Simulation summary

Q: What does DFT-r2SCAN give for PtYSiGe (Cmcm)?
A: The cell volume per atom is 18.8 Å^3/atom.

Q: What does r²SCAN+D3(BJ) give for C6H2B2Cl2O4 (P-1)?
A: The cell volume per atom is 12.8 Å^3/atom.
Measurements on it find a volume of 13.04 Å³/atom (100 K, diffraction).

Q: What does PBEsol+DMFT give for CuMn3 (Pmmn)?
A: The calculated band gap is 0.00 eV.

Q: What does WC give for Ni2CuIn5 (Imm2) (at 12 GPa)?
A: The DOS within ~0.2 eV of E_F is 0.384 states/eV per atom.

Task: estimate the AM05 result for NiRuMoW (Pmm2) (+1.6% [010] uniaxial strain).
Answer: cell volume per atom 13.8 Å^3/atom

Task: estimate the DFT-PBEsol result for Mg2InSbO6 (R3).
Answer: Hill shear modulus 81.13 GPa, Young's modulus (Voigt–Reuss–Hill average) 208.0 GPa, C11 280.1 GPa, C12 117.5 GPa and C13 97.14 GPa

Q: What does DFT-PBEsol give for anti-CdI2-type dititanium oxide (-2% [1-100] uniaxial strain)?
A: The DOS within ~0.2 eV of E_F is 0.364 states/eV per atom, the mean Fermi speed is 3.756 10⁵ m/s, the E_strained − E_unstrained is 4.324 meV/atom and the uniaxial normal stress (compression negative) is -5.630 GPa.

Task: estimate the rev-vdW-DF2 result for SnAu2SbBi2 (Cm) (remark: doubtful: it includes the strain energy of another functional's geometry).
Answer: E_form 0.02 eV/atom

Q: What does DFT-PBEsol give for Ti2ZrPb3O9 (Pm)?
A: The calculated band gap is 2.00 eV.

Task: estimate the HSE06+D3(BJ) result for C4H8N12S6 (P21/c).
Answer: electron effective mass 2.41 m_e

Q: What does DFT-HSE06 give for IrCu6 (C2/m) (remark: doubtful: it includes the strain energy of another functional's geometry)?
A: The E_form is 0.08 eV/atom.

Task: estimate the HSE06+D3(BJ) result for C18H12N4 (P-1).
Answer: calculated band gap 2.18 eV